Computed values

Task: estimate the GGA-PBEsol result for AuAg2Bi [P-6m2].
Answer: E_form 0.16 eV per atom

Task: estimate the GGA-PBEsol result for KLaTi2O6 [P4/mmm].
Answer: mean atomic volume 11.8 A^3/atom

Q: What does SevenNet-l3i5 (machine-learned potential) give for CoSi2 [P-3m1] (at 4 GPa)?
A: The mean atomic volume is 12.4 A^3/atom.
Experimentally, CoSi2 (Fm-3m) at ambient pressure has a volume of 12.87 Å³/atom (diffraction).

Q: What does MACE-MPA-0 (machine-learned potential) give for Al2AsSb [P-4m2]?
A: The C44 is 38.31 GPa, the polycrystalline Poisson's ratio ν (Hill average) is 0.297, the Vickers hardness (empirical model) is 4.272 GPa, the longitudinal sound velocity vl (polycrystalline) is 4.983 km s⁻¹, the polycrystalline transverse sound velocity is 2.677 km s⁻¹ and the elastic-constant Debye temperature TD is 299.0 K.

Q: What does GGA-PBE give for GaAlNP [Pmm2]?
A: The G_Hill is 65.15 GPa, the modulus of elasticity (Hill average) is 163.9 GPa, the polycrystalline Poisson's ratio ν (Hill average) is 0.258, the Vickers hardness (empirical model) is 9.838 GPa, the longitudinal sound velocity vl (polycrystalline) is 7.259 km s⁻¹ and the polycrystalline transverse sound velocity is 4.146 km s⁻¹.

Q: What does LAK give for Zr5C2N3 [R-3m]?
A: The electronic DOS in a window of about ±0.2 eV centered on the Fermi energy is 0.225 states/eV per atom.

Q: What does GGA-PBEsol give for SnGe2S3 [Immm]?
A: The mean atomic volume is 20.6 A^3/atom.

Q: What does HSE give for Sn2Si3Ge5 [I-4m2] (+1.2% biaxial strain in the (001) plane)?
A: The calculated electronic band gap is 0.68 eV.